Calculated properties

Crystal	Symmetry	Case	Method	Result	observed
Rb$_{3}$ScBr$_{6}$	P2$_{1}$/c, #14	-	r²SCAN+rVV10	heat of formation -2.03 eV per atom	-
LiTi2Ta3N6	P63/mcm	-	r²SCAN	volume 9.8 A^3/atom	-
ordered MgTe$_{0.25}$Se$_{0.75}$	P-3m1, #164	-	r²SCAN+rVV10	magnetic moment 0.00 Bohr magnetons per atom	-
BaTi$_{2}$As$_{2}$O	P4/mmm, #123	-	r²SCAN	D$_{calc}$ 5.48 g/cm^3; ΔE vs. competing phases -32 meV/atom; cohesion energy 5.14 eV per atom; total DOS at the Fermi energy 0.22 per eV per atom	-
BaAl2Si2O8	P-3	-	r²SCAN	magnetic moment 0.00 Bohr magnetons per atom	-
fct iron platinum(201) slab	-	-	r²SCAN	work function 4.55 eV	-
Ti5W7O20(PO4)8	P-1	-	r²SCAN+U	D$_{calc}$ 4.42 g/cm^3; ΔE vs. competing phases 46 meV/atom	-
Hf$_{15}$TaGe$_{16}$	Cm, #8	-	r²SCAN	computed E$_{g}$ 0.00 eV	-
hcp Mg	P63/mmc	-	GGA-PBEsol	D$_{calc}$ 1.79 g/cm^3; ΔE vs. competing phases 0 meV/atom; total DOS at the Fermi energy 0.42 per eV per atom	density = 1.74 g/cm³ (cast)
B1 zirconium nitride	-	-	GGA-PBEsol	bulk modulus 270 GPa	bulk modulus = 248 GPa
BaCu$_{2}$Te$_{2}$	Pnma, #62	-	r²SCAN	heat of formation -0.86 eV per atom	-
Ta$_{7}$O$_{17}$	Pmmm, #47	-	r²SCAN+rVV10	heat of formation -2.95 eV per atom	-
RbHf2N3	P-3m1	-	GGA-PBEsol	shear elastic modulus 84 GPa; Young modulus 211 GPa	-
Li$_{2}$Al$_{2}$W$_{3}$TeO$_{16}$	Cmm2, #35	-	DD-r²SCANH with spin-orbit coupling	computed E$_{g}$ 3.79 eV	-
Rb$_{2}$ZnSnO$_{4}$	Pca2$_{1}$, #29	-	r²SCAN	magnetic moment 0.00 Bohr magnetons per atom	-
Zr$_{4}$NbGe$_{3}$	I4/mcm, #140	-	r²SCAN	volume 18.9 A^3/atom	-
SrPt4P6	P21/c	-	r²SCAN	D$_{calc}$ 9.03 g/cm^3; ΔE vs. competing phases 120 meV/atom; cohesion energy 4.89 eV per atom; total DOS at the Fermi energy 0.16 per eV per atom	-
AgAl(AsO4)F	C2/c	-	r²SCAN+rVV10	computed E$_{g}$ 2.20 eV	-
ordered GaGe$_{0.5}$Si$_{0.5}$Se	R-3m, #166	-	r²SCAN+rVV10	D$_{calc}$ 4.67 g/cm^3; ΔE vs. competing phases 8 meV/atom; cohesion energy 3.83 eV per atom	-
PtCu$_{3}$N	Pm-3m, #221	-	r²SCAN	computed E$_{g}$ 0.00 eV	-
Fe$_{2}$RuRh	Fm-3m, #225	-	r²SCAN	magnetic moment 2.25 Bohr magnetons per atom	-
Cs$_{7}$Ca$_{2}$H$_{11}$	I4/mmm, #139	-	r²SCAN+rVV10	heat of formation -0.42 eV per atom	-
ZnGa$_{2}$Se$_{2}$S$_{2}$	P-42m, #111	-	QSGW	computed E$_{g}$ 3.39 eV	-
ordered Cs$_{0.5}$Rb$_{0.5}$LaThTiO$_{6}$	P4mm, #99	-	r²SCAN	shear elastic modulus 42 GPa; Young modulus 109 GPa	-
RhBi$_{2}$(0001) slab	P31m, #157	sites: 1	RPA, on RPBE's structures	OH adsorption energy (RPA) 0.68 eV; OOH adsorption energy (RPA) 3.84 eV; OH adsorption energy minus OOH adsorption energy in the random phase approximation -3.16 eV	-
Ni2AlSi	P21	(102) surface, slab: large	r²SCAN	meta-GGA (r2SCAN) adsorption energy for *H -0.53 eV	-
manganese titanate-I	-	-	HSE	largest atomic magnetic moment 4.17 Bohr magnetons; saturation magnetization 0.00 T; min(E$_{non}$-FM) − E$_{FM}$ -39 meV per magnetic atom	ordered moment = 4.55 μB (powder, for Mn, 4.2 K, neutron diffraction)
Heusler Cu2HfAl	Fm-3m	-	r²SCAN	average energy of a set of vacancies 0.52 eV	-
In2AlN3	Cmc21	(310) surface	r²SCAN	surface energy 1.72 J/m^2	-
Fe$_{2}$Co$_{3}$P	P-3m1, #164	-	r²SCAN	volume 11.2 A^3/atom	-
Pd3Sn2Ge	Pnma	-	r²SCAN	D$_{calc}$ 9.48 g/cm^3; ΔE vs. competing phases 3 meV/atom; cohesion energy 4.26 eV per atom; total DOS at the Fermi energy 0.26 per eV per atom	-
Mn$_{3}$Si$_{2}$O(PO$_{4}$)$_{6}$	R-3c, #167	-	r²SCAN+U	heat of formation -2.38 eV per atom	-